HSE06 gives K5AuAs2 (space group R-3m) a formation energy from the elements of -0.48 eV per atom.
SevenNet-l3i5 (machine-learned potential) gives V₅Pd (space group Cmmm) an average volume per atom of 13.8 A^3/atom.
PBEsol+DMFT predicts that TiNbO4 (space group I-4m2) has a maximum long-time d-shell magnetic moment in the paramagnetic phase of 0.810 Bohr magnetons and a largest unscreened (instantaneous) d-shell local moment of 1.360 Bohr magnetons.
GLLB-SC predicts that δ-GaSe (under uniaxial strain of +2% in the [11̄00] direction) has a computed smallest valence-to-conduction band gap at the same k-point of 1.520 eV. In experiments on GaSe (P63mc), the band gap is 3.5 eV (film, 1 layer, 77 K, scanning tunnelling spectroscopy).